Calculated properties

chalcostibite CuS2Sb (No. 62) by r2SCAN → shear modulus G 29 GPa, Young's modulus 72 GPa
HfNiP (No. 62) by r2SCAN → total magnetic moment per atom 0.0 Bohr magnetons per atom
Gd3Pt2RhSn3 (No. 189) by PBE → ρ_calc 11.01 g/cc, formation energy with respect to competing phases -33 meV/atom, energy of cohesion 5.19 eV/atom, density of states at the Fermi level 0.48 per eV per atom
CaLi2O4Si (No. 121), ion: Li, by: vacancy by the learned potential PET-MAD (on structures that it relaxed and DFT didn't) → Li vacancy migration barrier from a machine-learned potential 0.92 eV, E_m(V_Li) for 3D percolation (MLIP) 2.08 eV
Cd(OH)F·2H2O (No. 8) by HSE06 → calculated VBM–CBM gap 4.7 eV
PdSn4 (No. 68) by PBE → E_form -0.2 eV/atom; vs measured: formation enthalpy = -135 kJ/mol, or -0.2798 eV/atom
CuSn3Ti5 (No. 193) by PBE → calculated VBM–CBM gap 0.0 eV
KGeCl3 (P21/m) by r²SCAN+rVV10 → total magnetic moment per atom 0.0 Bohr magnetons per atom
K3O8Ta (No. 121) by HSE06 → calculated VBM–CBM gap 5.5 eV
chalcopyrite AgAlSe2 (No. 122) by r²SCAN+D4 → reaction energy for loss of selenium as a solid 0.82 eV/atom
vacancy-ordered double perovskite Br6Cs2Pd, temperature: 300, carriers: electrons, doping: 19 by r2SCAN → electron drift mobility along the second-best axis at T = 300 K from AMSET 11 cm2/V·s, ratio of POP to total scattering rate for electrons in the pristine crystal at T = 300 K 99 %, polar optical phonon scattering rate of electrons in the pure crystal at 300 K 235.2 per ps, AMSET carrier mobility at an n-type doping level of 10¹⁹ cm⁻³ and T = 300 K 32 cm2/V·s, electrical conductivity at an electron concentration of 10¹⁹ cm⁻³ and 300 K (AMSET) 52 S/cm, maximum n-type thermoelectric figure of merit at 300 K for an assumed κ_L 0.30
Cl6NaVW (No. 149) by r²SCAN+U → ρ_calc 3.32 g/cc
AgCl2Na (No. 186) by r²SCAN+rVV10 → total magnetic moment per atom 0.0 Bohr magnetons per atom
CsCu3Se2 (No. 164), compare: mixture by PBEsol against the same mixture → PBEsol energy relative to the mixture of competing phases 75 meV/atom
Cl6KMn2 (No. 162) by PBE → max. atomic moment 3.99 μB, saturation magnetization 0.42 T, Fermi-level spin polarization magnitude 100 %, lowest energy among non-FM spin configurations, referenced to FM 0.0 meV per magnetic atom
Rh2SnTi (No. 139) by r2SCAN → total magnetic moment per atom 0.0 Bohr magnetons per atom
Bi4O12Si3 (No. 217) by PBE → mean atomic volume 14 Å³ per atom; vs measured: Bi4O12Si3 (I-43d): volume = 14.38 Å³/atom (diffraction)
BeSb2Zr6 (No. 189) by r2SCAN → ρ_calc 6.91 g/cc, formation energy with respect to competing phases -62 meV/atom, energy of cohesion 5.39 eV/atom, density of states at the Fermi level 0.42 per eV per atom
N2O2PTa (No. 63) by r²SCAN+rVV10 → E_form -1.8 eV/atom
tetragonal AuCl3Cs perovskite by DD-r²SCANH with spin-orbit coupling → calculated VBM–CBM gap 0.9 eV
F2OTh (No. 165) by DD-r²SCANH with spin-orbit coupling → calculated VBM–CBM gap 8.3 eV
FeMn2NbO6 (No. 146) by r²SCAN+U → band-edge d-orbital character (lesser of donor at the valence edge and acceptor at the conduction edge) 7 %
Cl4MnRb (No. 14) by r²SCAN+U → max. atomic moment 3.77 μB, saturation magnetization 0.27 T, lowest energy among non-FM spin configurations, referenced to FM 1 meV per magnetic atom
VO (P63/mmc) by r²SCAN+U → mean atomic volume 10 Å³ per atom; vs measured: VO (Fm-3m): volume = 8.57 Å³/atom (diffraction)
RhTe3 (No. 58) by r²SCAN+rVV10 → mean atomic volume 26 Å³ per atom
CrFe2O4 (No. 115) by r²SCAN+U (remark: the magnetic order is undecided) → total magnetic moment per atom 0.1 Bohr magnetons per atom; vs measured: CrFe2O4 (Fd-3m): saturation moment per atom = 0.286 μB
Tl2BiTe (I4/mcm) by r2SCAN → E_form -0.2 eV/atom
MnNi6V (No. 123) by r²SCAN+rVV10 → formation energy with respect to competing phases 16 meV/atom, density of states at the Fermi level 0.67 per eV per atom
rhombohedral F3Fe, start: HSE06 by G0W0 from HSE06 → E_g (G0W0/HSE06) 7.97 eV, smallest same-spin direct gap from G0W0 on top of HSE06 7.99 eV, exchange splitting of the conduction band minimum from G0W0 on top of HSE06 0.00 eV, energy separation between spin-up and spin-down valence band maxima from one-shot GW on HSE06 0.00 eV
Co3AuN (Pm-3m), double counting: fixed, kelvin: 600 by PBEsol+DMFT at 600 K with a fixed double counting → magnetic-ion character at the poorer band edge in DMFT, set to 0 if gapless or if a wide band determines the gap 0.0 %, DMFT average long-lived local moment per Co atom 1.0 μB
CrH2Li3O2 (No. 139), double counting: following, kelvin: 600 by PBEsol+DMFT at 600 K, paramagnetic → DMFT spectral gap in the paramagnetic state 2.2 eV, maximum persistent local magnetic moment along one axis in the paramagnetic state (DMFT) 3.0 μB, largest instantaneous local magnetic moment along one axis from DMFT 3.15 μB
BiMgNiO6Rb (No. 149) by r²SCAN+rVV10 → E_form -1.5 eV/atom